Formula & Symmetry & Functional & Volume [Å³/atom] & measured \\
\hline
BaZrFe4P4 & C2/m & PET-OMat-S (machine-learned potential) & 15.2 & - \\
In$_2$S$_3$ & No. 166 & PBE+D3(BJ) & 22.0 & In2S3 (R-3c): volume 21.83 Å³/atom (diffraction) \\